How well do first-principles methods describe C14H10CuN2O8 (P-1)?

Volume. Measurements give 9.48 Å³/atom (293 K, diffraction) and 9.38 Å³/atom (180 K, diffraction). Calculations give 9.03 Å³/atom with r2SCAN+rVV10.